DFT results

Within PBEsol, ZnS (P63mc) (+1.5% biaxial strain in the (0001) plane) is found to have a directional harmonic mean hole mass ⟨1/mh*⟩⁻¹ of 0.364 m₀, an E_strained − E_unstrained of 3.726 meV atom⁻¹ and an average of the two in-plane principal stresses (tension taken as positive) of 2.309 GPa. As measured, unstrained ZnS (phase not stated) has a hole mass of 0.58 m_e (300 K, zincblende and wurtzite not distinguished).
cubic CaTiO3 (Pm-3m) was studied in PET-OMat-S (machine-learned potential), where its speed of sound (longitudinal, polycrystalline) equals 8.962 km/s, its speed of sound (shear waves, polycrystal) equals 5.132 km/s and its Debye temperature ΘD from the average sound velocity equals 746.6 K. Measurements on CaTiO3 (orthorhombic, Pnma) find a transverse speed of sound of 5.07 km/s (polycrystal). Measurements on CaTiO3 (perovskite, Pnma) find a longitudinal speed of sound of 8.84 km/s (isotropic aggregate) and a Debye temperature of 750 K (from elastic constants, from room-temperature mean sound velocity).
CHfN2Ti2 (P3m1) (+3% uniaxial deformation along [0001]) was studied in rSCAN, where its density of electronic states g(E) within roughly 0.4 eV on either side of the Fermi level equals 0.342 states/eV per atom.
C5GeSi6 (P3m1) was studied in r2SCAN+rVV10, where its length of lattice vector a equals 3.045 angstrom, its c lattice constant equals 18.47 angstrom, its calculated density equals 3.373 g/cm³ and its mean nearest-neighbor separation equals 1.924 angstrom.
AlCMn3 (Pm-3m) was studied in LDA, where its magnetic moment per atom equals 0.8 μB per atom. In experiments on AlCMn3 (Pm-3m), the net moment is 0.72 μB/atom (extrapolated to 0 K, from the saturation magnetisation, on an induction-melted alloy).
Within LAK, GeO8SiZr2 (Imm2) is found to have a directional harmonic mean hole mass ⟨1/mh*⟩⁻¹ of 1.802 m₀.
MgO2Pb (P4mm) (at 3 gigapascals) was studied in PBEsol, where its length of lattice vector a equals 3.962 angstrom, its c lattice constant equals 3.898 angstrom, its calculated density equals 7.153 g/cm³, its mean nearest-neighbor separation equals 2.087 angstrom and its average of the 4 shortest interatomic distances from the Mg site equals 2.005 angstrom.
CN2NbW2 (Cm) (Cm configuration, 67% heteroatomic pairs) was studied in PBE, where its enthalpy of formation equals -0.4 eV per atom.
Within r²SCAN, Al2Hg3S6 (R3) is found to have an enthalpy of formation of -0.7 eV per atom.
Within r2SCAN+D3(BJ), ordered PtSe1.5Te0.5 (P-3m1) (-1% (0001) biaxial strain) is found to have an out-of-plane strain ε⊥ for the (0001) orientation of 2.091 %.
Pb4PtRh (Cmme) (+2% uniaxial deformation along [100], cell otherwise fixed) was studied in PBE, where its E_strained − E_unstrained equals 3.233 meV atom⁻¹ and its uniaxial normal stress (compression negative) equals 2.157 GPa.
HfTiO4 (P-4m2) (on the lattice of HfSnO4) was studied in PBE, where its mean nearest-neighbor separation equals 2.007 angstrom and its average of the 4 shortest interatomic distances from the Ti site equals 1.983 angstrom.
AlCoIr2 (P3m1) was studied in PBEsol (remark: doubtful), where its magnetic moment per atom equals 0.3 μB per atom.
Within r2SCAN+D3(BJ), BrMgNZn (R3m) (at 1 gigapascals) is found to have a length of lattice vector a of 3.332 angstrom, a c lattice constant of 18.17 angstrom, a calculated density of 5.236 g/cm³, a mean nearest-neighbor separation of 2.272 angstrom, a distance from zinc to the closest atom in its first coordination shell of 2.090 angstrom and a longest Zn bond length in the first coordination shell of 2.090 angstrom.
Within PBEsol, L12 Ag3Au is found to have a calculated density of 12.95 g/cm³, a mean nearest-neighbor separation of 2.868 angstrom, a length of lattice vector a of 4.056 angstrom and an average of the 12 shortest interatomic distances from the Ag site of 2.868 angstrom.
Within rev-vdW-DF2, AlB3N4 (Pm) (-1% uniaxial deformation along [100]) is found to have an electron band mass of 0.63 m₀.
Within PBE, S4VZr (P-6m2) (+1% (0001) biaxial strain) is found to have a magnetic moment per atom of 0.1 μB per atom.
AlIn2NSb2 (P3m1) (at 2 gigapascals) was studied in RPBE, where its average volume per atom equals 27 Å3/atom.
LaHfNO2 (Pmma) was studied in SevenNet-l3i5 (machine-learned potential), where its enthalpy of formation equals -2.8 eV per atom.
BaIn2P2 (P63/mmc) was studied in PBEsol, where its GH equals 33.36 GPa, its isotropic Young's modulus in the Voigt–Reuss–Hill (VRH) scheme equals 82.88 GPa, its C11 equals 97.57 GPa, its C12 equals 30.31 GPa, its C13 equals 31.13 GPa and its C33 equals 101.6 GPa.
Within SevenNet-0 (machine-learned potential), Al2O6TiY (P-3m1) is found to have an enthalpy of formation of -3.0 eV per atom.
SnGe9 (Imm2) was studied in r²SCAN, where its density of electronic states g(E) within roughly 0.2 eV on either side of the Fermi level equals 0.009 states/eV per atom.
Within r²SCAN, ordered Sc0.5In0.5N (Pmn21) (+2.4% uniaxial deformation along [001]) is found to have an electron band mass of 0.34 m₀.
HfO6Si2 (C222) was studied in PW91, where its average volume per atom equals 17 Å3/atom.